DFT results

compound, space group, system, method, result, experimental value
GePd3Si2TaTi2, Pm, -, PBEsol, average volume per atom 14.8 Å3/atom, -
orthorhombic O5V2, Pmmn, -, HSE06, calculated E_gap 3.28 eV, "optical gap = 2.35 eV (layered bulk O5V2, optical measurement from earlier literature)"
intermetallic AuCu3Sn4, P-3m1, "point defect Ge_Sn (next to 3 Au and 3 Cu), 25% Ge doping", PBEsol, a 4.097 Å; c-axis lattice parameter 10.19 Å; mean dopant–neighbour distance over the 6 closest atoms 2.685 Å; change in average atomic volume -3.996 %, -
intermetallic GdNi5, P6/mmm, -, PBEsol+U, N(E) within ~0.4 eV of EF 1.185 states/eV per atom; spin polarisation of the electronic states near the Fermi level 29.54 %; largest atomic spin magnetic moment 6.943 μB, -